Computed values

Q: What does r2SCAN+SOC give for the (010) surface of Cu2SnS3 [Fdd2] (5.7 Å film)?
A: The IP is 5.04 eV.
In the lab, Cu2SnS3 (Cc) shows an ionisation energy of 5.18 eV (powder, photoemission yield spectroscopy).